DFT results

Task: estimate the DFT-r2SCAN result for the (111) surface of cubic Rb2TiF6 (Fm-3m) (ending in Rb over 3 F).
Answer: change in distance of the outermost Rb atoms from the slab midplane on relaxation -0.15 Å

Q: What does DFT-HSE06 give for interstitial Se in Mg2In2Se5 (P-3m1)?
A: The (0/+2) thermodynamic transition level above the valence band edge is 0.47 eV and the (0/+2) thermodynamic transition level below the conduction band edge is 0.98 eV.

Task: estimate the r2SCAN with HSE06 band edges result for interstitial La in perovskite TmLaO₃ (remark: further charges may be stable).
Answer: ZPL position for hole capture by a center of charge +1 4.34 eV, lattice reorganization energy λ (h⁺ capture, initial q = +1) 0.99 eV, emission maximum assuming radiative hole capture by a center of charge +1 3.35 eV and spectral width of the emission at T = 300 K (h⁺ capture, initial q = +1) 0.60 eV

Task: estimate the r2SCAN with HSE06 band edges result for P-site C in ordered Ga₀.₅Al₀.₅P (P-4m2) (in the growth limit that most favours this defect).
Answer: defect formation energy E^f for a mid-gap Fermi level 1.27 eV

Q: What does PBE0 give for Be on Ga's site next to N on O's site in β-Ga2O3 (C2/m) (remark: Be_Ga–N_O(+6) has rearranged away from the named sites; the host may rearrange around Be_Ga–N_O(+6); Be_Ga–N_O(+6) may not be converged; Be_Ga–N_O(+4) has rearranged away from the named sites; Be_Ga–N_O(+4) may not be converged; the host may rearrange around Be_Ga–N_O(+4))?
A: The (+4/+6) thermodynamic transition level above the valence band edge is 0.89 eV.

Q: What does r2SCAN+rVV10 with HSE06 band edges give for F on Se's site in zinc-blende CdSe (F-43m)?
A: The (0/+1) thermodynamic transition level above the valence band edge is 1.51 eV and the (0/+1) thermodynamic transition level below the conduction band edge is 0.01 eV.

Task: estimate the DFT-r2SCAN result for pyrite-type SiP₂.
Answer: atomic volume 15.6 Å³/atom
In experiments on it, the volume is 15.36 Å³/atom (diffraction).

Task: estimate the DFT-r2SCAN result for a neutral Mg vacancy in GaAuMg (P-62m) (Mg-rich).
Answer: ΔEf 1.47 eV